Computed values

Compound  Space group  System  measured  Functional  Remark  Result
15R-SiC  R3m, rhombohedral  magnesium substituting for silicon (site 4 of 5), substituted fraction x = 1/35  undoped SiC (15R, R3m): band gap 3.0 eV (indirect)  HSE06 hybrid DFT  -  theoretical largest eigenvalue gap in the neighborhood of the Fermi level 1.824 eV; theoretical ε(lowest unoccupied) − ε(highest occupied) 0.000 eV; total spin moment per cell 2 Bohr magnetons; largest local spin magnetic moment μ_spin 0.296 Bohr magnetons
strontium indium iodide SrIn2I4  C2/m, monoclinic  bromine substituting for iodine (3-fold site), substituted fraction x = 1/20  -  RS-DDH  -  theoretical largest eigenvalue gap in the neighborhood of the Fermi level 3.259 eV; theoretical ε(lowest unoccupied) − ε(highest occupied) 3.259 eV
lithium scandium iridium antimonide LiScIrSb  F-43m, cubic  -  -  TM  -  theoretical largest eigenvalue gap in the neighborhood of the Fermi level 1.135 eV; theoretical ε(lowest unoccupied) − ε(highest occupied) 1.135 eV
lithium copper oxide Li2CuO2  C2/m, monoclinic  -  -  HSE06 hybrid DFT  doubtful  theoretical largest eigenvalue gap in the neighborhood of the Fermi level 2.937 eV
Ag2HgI4  I-42m  Zn substituting for Hg, 1 in 8  Ag2HgI4 (I-4): band gap 2.45 eV (nanostructure, diffuse reflectance)  HSE06 hybrid DFT  -  theoretical largest eigenvalue gap in the neighborhood of the Fermi level 2.415 eV; theoretical ε(lowest unoccupied) − ε(highest occupied) 2.415 eV
cadmium mercury zinc telluride CdHg2ZnTe4  P-42m, tetragonal  silver substituting for zinc, substituted fraction x = 1/4  -  HSE06 hybrid DFT  -  theoretical largest eigenvalue gap in the neighborhood of the Fermi level 0.726 eV; theoretical ε(lowest unoccupied) − ε(highest occupied) 0.000 eV
magnesium copper vanadium oxide MgCuVO4  Cmcm, orthorhombic  sulfur substituting for oxygen (4-fold site), substituted fraction x = 1/16  -  r2SCAN meta-GGA  -  theoretical largest eigenvalue gap in the neighborhood of the Fermi level 1.038 eV; theoretical ε(lowest unoccupied) − ε(highest occupied) 1.038 eV
barium calcium oxide BaCaO2  Pnma, orthorhombic  yttrium substituting for barium, substituted fraction x = 1/8  -  HSE06 hybrid DFT  -  theoretical largest eigenvalue gap in the neighborhood of the Fermi level 3.440 eV; theoretical ε(lowest unoccupied) − ε(highest occupied) 0.542 eV; total spin moment per cell 1 Bohr magnetons; largest local spin magnetic moment μ_spin 0.064 Bohr magnetons
magnesium gallium aluminum oxide MgGaAlO4  C2/m, monoclinic  germanium substituting for gallium, substituted fraction x = 1/6  -  revPBE0  -  theoretical largest eigenvalue gap in the neighborhood of the Fermi level 3.270 eV; theoretical ε(lowest unoccupied) − ε(highest occupied) 1.784 eV; total spin moment per cell 1 Bohr magnetons; largest local spin magnetic moment μ_spin 0.241 Bohr magnetons
Zn3Se2Te  P6_3mc, hexagonal  sulfur substituting for tellurium, 25% S doping  -  RS-DDH  -  theoretical largest eigenvalue gap in the neighborhood of the Fermi level 1.269 eV; theoretical ε(lowest unoccupied) − ε(highest occupied) 1.269 eV
gamma-Ni2SiO4  -  carbon substituting for nickel, substituted fraction x = 1/16  -  HSE06 hybrid DFT  -  theoretical largest eigenvalue gap in the neighborhood of the Fermi level 3.634 eV; theoretical ε(lowest unoccupied) − ε(highest occupied) 3.634 eV; total spin moment per cell 30 Bohr magnetons; largest local spin magnetic moment μ_spin 1.746 Bohr magnetons
rhombohedral BiAlO3  -  -  -  GW (G0W0@r2SCAN)  -  theoretical largest eigenvalue gap in the neighborhood of the Fermi level 3.973 eV; theoretical ε(lowest unoccupied) − ε(highest occupied) 3.973 eV
Rb4KF5  I4/m  Cs substituting for Rb, 1 in 12  -  BEEF-vdW  -  theoretical largest eigenvalue gap in the neighborhood of the Fermi level 5.941 eV; theoretical ε(lowest unoccupied) − ε(highest occupied) 5.941 eV
gallium aluminum nitride GaAl3N4  R3m, rhombohedral  arsenic substituting for nitrogen (site 6 of 8), 4.17% As doping  Al0.75Ga0.25N (alloy, wurtzite, P63mc): band gap 5.25 eV (film, 300 K, deep-UV photoluminescence)  HSE06 hybrid DFT  -  theoretical largest eigenvalue gap in the neighborhood of the Fermi level 3.091 eV; theoretical ε(lowest unoccupied) − ε(highest occupied) 3.091 eV
Pb6SSeTe4  P1, triclinic  indium substituting for lead (next to 2 S and 4 Te), substituted fraction x = 1/18  -  r2SCAN meta-GGA  -  theoretical largest eigenvalue gap in the neighborhood of the Fermi level 0.366 eV; theoretical ε(lowest unoccupied) − ε(highest occupied) 0.000 eV
TiSe2O6  R3, rhombohedral  scandium substituting for titanium, substituted fraction x = 1/4  -  r2SCAN+rVV10  -  theoretical largest eigenvalue gap in the neighborhood of the Fermi level 2.581 eV; theoretical ε(lowest unoccupied) − ε(highest occupied) 0.000 eV